1. tetragonal TaNbCo₆ [P4/mmm]: PBEsol isotropic shear modulus μ (Hill approximation) 149.4 GPa, modulus of elasticity (Hill average) 378.0 GPa, C11 410.0 GPa, C12 197.3 GPa, C13 197.1 GPa, C33 410.8 GPa
2. monoclinic BeCd₃SeTe₃ [Cm]: vdW-DF3-opt1 volume per atom 29.7 Å³/atom
3. monoclinic ZnN₆ [C2]: HISS+SOC (remark: without LO-TO splitting) highest-frequency Γ mode without LO–TO splitting 2371 1/cm
4. hexagonal SrHgSi [P6₃/mmc], uniaxially strained by +0.8% along [0001]: LDA total energy per atom referenced to zero strain 0.312 meV per atom, σ (uniaxial, tension positive) 0.519 GPa
5. monoclinic Fr₂Li₃I₅ [C2/m]: r2SCAN+D3(BJ)-ATM hole effective mass mh* harmonically averaged over directions 0.929 m_e
6. B4PAsSb2 [Amm2], +1.5% biaxial strain in the (010) plane, other dimensions held: PBEsol total energy per atom referenced to zero strain 6.697 meV per atom, mean in-plane normal stress in the tension-positive convention 4.658 GPa
7. CrB-type nickel monoboride: TM ΔHf -0.32 eV/atom; vs experiment: formation enthalpy -46 kJ/mol (quoted from thermochemical reference data)
8. rhombohedral In₅N₄P [R3m]: r2SCAN-L volume per atom 17.6 Å³/atom
9. hexagonal MoVN₂ [P-6]: PET-MAD-S 1.6 (machine-learned potential) compression modulus 287 GPa
10. Cs3La3TeS5 [Cm]: r2SCAN+D3(BJ)-ATM ⟨ε∞⟩ 4.610, static refractive index n(0) averaged over directions 2.147
11. tetragonal Ga₃AsSb₂ [I-4m2]: HSE06 computed lowest direct band-gap energy E_dir 0.637 eV
12. tetragonal B₃N₂As [I-4m2], uniaxially strained by -3.6% along [001]: DSH computed band-gap energy 1.87 eV
13. tetragonal Hf₂Nb₂CN₃ [P4/mmm]: PBEsol compression modulus 302 GPa
14. monoclinic Mg₄NbS₃O₂ [Cm]: r2SCAN DOS within ~0.4 eV of EF 0.415 states/eV per atom, highest zone-center phonon frequency of the computed cell 467.5 1/cm
15. monoclinic Al₃BNP₃ [Cm], 6 GPa: HSE06 volume per atom 14.8 Å³/atom
16. tetragonal ScAlN₂ [P-4m2], ε_biax = +1% in the (110) plane: r2SCAN a 3.255 Å, unit-cell edge length c 4.708 Å, ρ_calc 3.328 g/cm3, average nearest-neighbor distance 1.973 Å, minimum first-shell coordination distance d_min of Sc 2.087 Å, distance from Sc to its farthest first-shell neighbor 2.087 Å
17. orthorhombic Ca₃MgO₄ [Cmmm]: MACE-MPA-0+D3(BJ) (machine-learned potential) volume per atom 12.7 Å³/atom
18. cubic Cs₂RbScF₆ [Fm-3m]: SevenNet-l3i5 (machine-learned potential) volume per atom 21.7 Å³/atom
19. orthorhombic Mn₂FeNi [Pmm2], 2 GPa: HSE06 lowest optical-branch frequency at the BZ center (negative for an imaginary mode) 148.3 1/cm
20. cubic V₃TaN [Pm-3m]: r2SCAN+SOC volume per atom 12.6 Å³/atom
21. aluminium antimonide, ε_biax = -2.4% in the (001) plane: r2SCAN total energy per atom referenced to zero strain 9.855 meV per atom, mean in-plane normal stress in the tension-positive convention -2.290 GPa
22. Si4Se7S [P3m1]: r2SCAN+D3(BJ) hole effective mass mh* harmonically averaged over directions 0.400 m_e, highest zone-center phonon frequency of the computed cell 487.7 1/cm, mixing energy relative to SiS₂ and SiSe₂ in the P-3m1 structure 7.333 meV per atom
23. monoclinic Mg₃ZnCd [Cm]: rev-vdW-DF2 DOS within ~0.4 eV of EF 0.330 states/eV per atom
24. Hg2Zn3S2Te3 [R3m]: r2SCAN (remark: without LO-TO splitting) highest-frequency Γ mode without LO–TO splitting 308 1/cm